Formula & Space group & Case & Theory & Remark & Calculated max. energy gap near E_F [eV] & expt. \\
\hline
scheelite-type ScVO4 & I41/a & neutral O vacancy, 24-atom cell & HSE & doubtful & 2.510 & undoped ScVO4 (I41/amd): optical gap = 3.49 eV (77 K, lowest band of the luminescence excitation spectrum) \\